Computed values

Calculations on AuZn₅ (space group P6̄2m, hexagonal) (P = 2.5 GPa) with LDA yield a density of states within about 0.2 eV of the Fermi level of 0.161 states/eV per atom.
Calculations on dhcp Pd (space group P63/mmc) (-0.8% uniaxial strain along [11-20]) with rMS-RPBEl yield a volume of 15 Å³/atom. Measurements on unstrained Pd (Fm-3m) find a volume of 14.71 Å³/atom (diffraction).
Calculations on Pt₂NiAl₃ (space group R3m, rhombohedral) (ε_biax = -0.5% in the (112̄0) plane) with SevenNet-l3i5 (machine-learned potential) (remark: without LO-TO splitting) yield a highest zone-center phonon frequency of 297 cm-1.
Calculations on Y₂HfNbSi₂ (space group P4̄m2, tetragonal) with HSE06 yield a density of states within about 0.2 eV of the Fermi level of 0.499 states/eV per atom.
Calculations on ordered Sc₀.₅In₀.₅N (space group I4₁/amd, tetragonal) (P = 10 GPa) with GGA-PBEsol (remark: without LO-TO splitting) yield a highest zone-center phonon frequency of 540 cm-1.
With DD-r2SCANH+SOC, we obtain for Hf2SnS2Se4 (space group P3m1) (-2% uniaxial strain along [11-20]) a theoretical smallest direct gap of 1.963 eV.
With r²SCAN, we obtain for ordered NaAl₀.₅In₀.₅H₄ (space group Amm2, orthorhombic) a volume of 14 Å³/atom.
Calculations on ordered WNbSi₁.₅Ge₀.₅ (space group Pm, monoclinic) with r²SCAN yield a volume of 16 Å³/atom.
Calculations on wurtzite ZnS (space group P63mc) (+2.25% shear strain between [1-100] and [0001]) with HISS yield a theoretical smallest direct gap of 3.965 eV, an energy relative to the unstrained cell of 0.978 meV/atom and a shear stress of 0.710 GPa. In the lab, unstrained ZnS (2H, P63mc) shows a band gap of 3.91 eV (2 K, gap at Gamma).
With GGA-PBEsol, we obtain for Ba2ZnO2I2 (space group C2/m) a static dielectric constant of 12.
Calculations on ordered Cd₀.₂₅Hg₀.₇₅Te (space group Amm2, orthorhombic) with Stillinger-Weber (force field) yield a volume of 36 Å³/atom.
With r2SCAN+D3(BJ), we obtain for Pt2S3Te (space group P3m1) (+3% biaxial strain in the (0001) plane, other dimensions held) a density of states within about 0.2 eV of the Fermi level of 0.108 states/eV per atom, an energy relative to the unstrained cell of 25.51 meV/atom and a mean in-plane stress, positive in tension of 6.435 GPa.
With optB88-vdW, we obtain for BaInAl2Ge (space group Imm2) a theoretical band gap of 0.0 eV.
Calculations on MgBi₂Te₄ (space group R3̄m, rhombohedral) with rVV10 (remark: without LO-TO splitting) yield a highest zone-center phonon frequency of 190 cm-1.
With LDA, we obtain for In₄AuSb₂As₃ (space group Imm2, orthorhombic) (remark: doubtful: it includes the strain energy of another functional's geometry) an energy of mixing from In4AuSb5 and In4AuAs5 in the Imm2 structure of 2.095 meV/atom.
With GGA-PBEsol, we obtain for Nb₃W₅ (space group Im3̄m, cubic) a volume of 16 Å³/atom.